Computed values

Crystal & Space group & System & Functional & Remark & Result & measured \\
\hline
trigonal ZrWMo$_2$N$_4$ & P-3m1, No. 164 & - & GGA-PBEsol & doubtful: it includes the strain energy of another functional's geometry & formation energy -0.76 eV/atom & - \\
6H-ZnS & P63mc & - & GLLB-SC & - & hole mass (harmonic mean over directions) 0.446 m_e & ZnS (phase not stated): hole mass = 0.58 m_e \\
monoclinic V$_2$O$_5$ & C2/m, No. 12 & in the unit cell of Ta$_2$O$_5$ & GGA-PBEsol & doubtful: it relaxed to a cell whose proportions differ from the given one's by over 8% & calculated smallest direct gap 0.847 eV & unstrained V2O5 (Pmmn): smallest direct gap = 2.3 eV (powder, diffuse reflectance) \\
orthorhombic Pt$_2$GeSi & Pmc2$_1$, No. 26 & - & r²SCAN & - & density of states within about 0.2 eV of the Fermi level 0.214 states/eV per atom & - \\
hexagonal Pb$_2$Ti$_2$P$_3$Cl$_3$ & P-6m2, No. 187 & - & WC & - & calculated band gap 0.00 eV & - \\
trigonal InGa$_2$N$_3$ & P3m1, No. 156 & - & PET-OMat-S (machine-learned potential) & without LO-TO splitting & highest zone-center phonon 666 cm-1 & - \\
cubic CuNi$_7$ & Fm-3m, No. 225 & - & MACE-MPA-0 (machine-learned potential) & - & volume 11.0 Å³/atom & - \\
monoclinic Ag$_3$AlGa$_2$S$_3$Se$_3$ & Cm, No. 8 & - & DFT-LDA & - & calculated band gap 0.00 eV & - \\